Computed values

crystal & space group & case & theory & result \\
\hline
CaPd₅Te₂ & I4/mmm, no. 139 & - & DFT-PBEsol & formation energy -0.32 eV/atom \\
Cs₃Ga₁₃As₁₀ & P4₂/mmc, no. 131 & - & r²SCAN, with faces that a learned potential relaxed and DFT didn't & formation energy of a 5 nm particle, from slabs that a learned potential relaxed and DFT didn't -0.287 eV per atom \\
CaMg₂Zr₃N₆ (120) surface & Fddd, no. 70 & - & DFT (r2SCAN) & surface energy 1.36 J/m2 \\
Cs₂NaGdHF₅ & Amm2, no. 38 & site: Gd1 & an estimate of Ce³⁺'s light (PBEsol ΔSCF and a learned potential's force constants) & estimated Stokes shift of Ce³⁺ 0.34 eV; estimated width of each of Ce³⁺'s two emission bands at 300 K 326 meV \\